Benchmark for Cs4PbO4 (P21/c)

Volume: lab: 26.64 Å³/atom (diffraction) | calculated: r²SCAN+rVV10 25.88 Å³/atom